Computed values

| compound | symmetry | case | method | remark | cell volume per atom [Å3/atom] | lab value |
|---|---|---|---|---|---|---|
| monoclinic Pt₅IrGe₂Si | Pm | - | PBE | - | 15.6 | - |
| tetragonal Si₃GeSn₂ | I4̄m2 | pressure: 2 GPa | SevenNet-l3i5 (machine-learned potential) | - | 24.9 | - |
| orthorhombic WIrO₄ | Cmmm | -2.4% [010] uniaxial strain | PW91 | - | 11.1 | - |
| rhombohedral Zn₅S₃Te₂ | R3m | - | PBEsol | - | 22.5 | - |
| rock-salt lanthanum nitride | Fm3̄m | +2.4% [001] uniaxial strain | LDA | - | 18.0 | unstrained LaN (Fm-3m): volume = 18.62 Å³/atom (diffraction) |
| monoclinic Au₁₀SnBi | C2 | -1.6% [100] uniaxial strain | MACE-MPA-0 (machine-learned potential) | - | 19.5 | - |
| orthorhombic Ba₂TiSnO₆ | Amm2 | +1.6% [001] uniaxial strain | rigid-ion Morse (force field) | doubtful | 13.6 | - |
| trigonal PdAu₂Bi | P3m1 | pressure: 8 GPa | PBEsol | - | 18.3 | - |
| Al2Ag3In3 | P-6m2 | - | BLYP | doubtful: it relaxed to a cell whose proportions differ from the given one's by over 8% | 24.3 | - |
| monoclinic Ga₂InBAs₄ | Pm | +1.2% equibiaxial strain in (001) | SevenNet-l3i5 (machine-learned potential) | - | 22.7 | - |
| orthorhombic HfRuNbN₃ | Imm2 | pressure: 16 GPa | PBEsol | - | 10.7 | - |
| L12 yttrium trialuminide | - | - | PET-OMat-S (machine-learned potential) | - | 19.4 | - |